First-principles data

compound; space group; system; experimental value; method; remark; result
WC-type NNb; P-6m2, #187; -; -; DFT-PBEsol; -; DOS near E_F (about ±0.2 eV) 0.118 states/eV per atom
NbSe2; P6_3/mmc, #194; atomically thin sheet, 4-layer slab; -; PBE+D3(BJ); -; DOS near E_F (about ±0.2 eV) 0.899 states/eV per atom
AlPb(1 0 0) slab; C2/m, #12; thickness t = 21.1 Å; -; BLYP; -; DOS near E_F (about ±0.2 eV) 0.467 states/eV per atom
Ti2Mo3; C2/m; (100) surface, 19.0 Å film; -; DFT-PBEsol; -; DOS near E_F (about ±0.2 eV) 1.062 states/eV per atom
Pd; Fm-3m; (110) surface, 21.9 Å film; -; DFT-PBEsol; -; DOS near E_F (about ±0.2 eV) 2.151 states/eV per atom
FeSb2(0 1 0) slab; Pnnm, #58; thickness t = 12.9 Å; -; DFT-r2SCAN; doubtful; DOS near E_F (about ±0.2 eV) 0.318 states/eV per atom
FeRu2Sn; Fm-3m, #225; -; ordered moment = 3.16 μB (for Fe, at 15 K, by neutron diffraction, on a powder); DFT-PBE; -; "DOS near E_F (about ±0.2 eV) 0.554 states/eV per atom; Fermi-surface average of v_F 3.770 10⁵ m/s; spin polarization near the Fermi level 58.87 %; highest spin moment of any atom 3.078 μB"
TiSi; -; (010) film, about 12 Å thick; -; PW91; -; DOS near E_F (about ±0.2 eV) 0.689 states/eV per atom
Sc3Al; P63/mmc; (0001) surface, 9.9 Å film; -; DFT (LDA); -; DOS near E_F (about ±0.2 eV) 1.714 states/eV per atom
Al2MnNi(1 1 0) slab; P4/mmm, #123; thickness t = 9.9 Å; -; DFT-r2SCAN; -; "DOS near E_F (about ±0.2 eV) 0.500 states/eV per atom; spin polarization near the Fermi level -30.19 %; highest spin moment of any atom 3.776 μB"
BaGeScSi; -; (010)-oriented film, thickness ≈ 8 Å, indices referred to the ordered cell, Sn substituted for the outermost Ge; -; DFT-PBE; -; DOS near E_F (about ±0.2 eV) 0.782 states/eV per atom
Co2NiSi6(1 0 0) slab; Immm, #71; thickness t = 5.6 Å; -; DFT-PBEsol; -; DOS near E_F (about ±0.2 eV) 0.494 states/eV per atom